- ordered Ge0.5Si0.5O2 (F-43m), on the lattice of ZrSiO4: DFT-r2SCAN calculated band gap 2.1 eV
- ordered Hf0.75Zr0.25O2 (P-4m2): DFT-PBEsol calculated band gap 4.3 eV
- Cs2AgBiBr6 (P4/mmm): DFT-HSE06 calculated band gap 0.0 eV; vs observed: Cs2AgBiBr6 (cubic double perovskite, Fm-3m): band gap = 2.3 eV (powder, UV-Vis absorption)
- GeSi3 (P3m1), +1.2% biaxial strain in the (0001) plane: GLLB-SC calculated band gap 0.7 eV